{"compound": "Sr2ZnWO6 (strontium zinc tungstate)", "space_group": "Fm-3m, no. 225", "experiment": "a = 7.956 Å (diffraction)", "method": "DFT-PBE", "lattice constant a [Å]": 8.042, "density [g/cm³]": 6.646, "mean distance to the nearest neighbour [Å]": 2.130, "shortest distance from O to its first shell of neighbours [Å]": 1.931, "longest distance from O to its first shell of neighbours [Å]": 2.090}
{"compound": "NbO8TaTiV", "space_group": "Cm, no. 8", "method": "DFT-r2SCAN", "density of states within about 0.4 eV of the Fermi level [states/eV per atom]": 0.284, "spin polarisation near the Fermi level [%]": 58.12, "largest spin moment on one atom [μB]": 1.464}
{"compound": "WCrO6", "space_group": "Pm", "method": "LDA+U", "hole mass (harmonic mean over directions) [m_e]": 2.499}
{"compound": "Fe2Mn", "space_group": "P-3m1, no. 164", "system": "+1.5% (0001) biaxial strain", "method": "MEAM (force field)", "volume [Å³ per atom]": 12.2}
{"compound": "SiO2 (silicon(IV) oxide)", "space_group": "I4/mmm, no. 139", "experiment": "SiO2 (amorphous): band gap = 8.8 eV (photoconductivity threshold taken as the gap)", "method": "DFT-PBEsol", "calculated band gap [eV]": 5.46}
{"compound": "Bi4SeTe5", "system": "nanosheet, -1% uniaxial strain along the shortest lattice vector", "method": "PET-OMAD-S (machine-learned potential)", "energy relative to the unstrained cell [meV/atom]": 0.384, "uniaxial stress, positive in tension [N/m]": -0.378}
{"compound": "Bi2O2Se (bismuth oxyselenide)", "space_group": "I4/mmm, no. 139", "system": "+0.8% (001) biaxial strain", "method": "HSE06@PBE", "calculated smallest direct gap [eV]": 2.152}
{"compound": "As2Mo2O", "space_group": "R-3m, no. 166", "system": "-1.5% strain applied along the [0001] axis", "method": "DFT-PBEsol", "density of states within about 0.2 eV of the Fermi level [states/eV per atom]": 0.691, "energy relative to the unstrained cell [meV/atom]": 2.745, "uniaxial stress, positive in tension [GPa]": -3.012}
{"compound": "Ag5Ir5NaY", "space_group": "Cmm2, no. 35", "system": "at 3 GPa", "method": "r2SCAN+SOC", "density of states within about 0.4 eV of the Fermi level [states/eV per atom]": 0.578}
{"compound": "CuInS", "space_group": "Pma2, no. 28", "method": "DFT-PBEsol", "density of states within about 0.4 eV of the Fermi level [states/eV per atom]": 0.194}
{"compound": "Ca2TiSnO6", "space_group": "Pmm2", "method": "rigid-ion Morse (force field)", "remark": "doubtful", "volume [Å³ per atom]": 12.2}
{"compound": "HfSe8TiZr2", "space_group": "P-4m2, no. 115", "method": "DFT-HSE06", "calculated band gap [eV]": 0.91}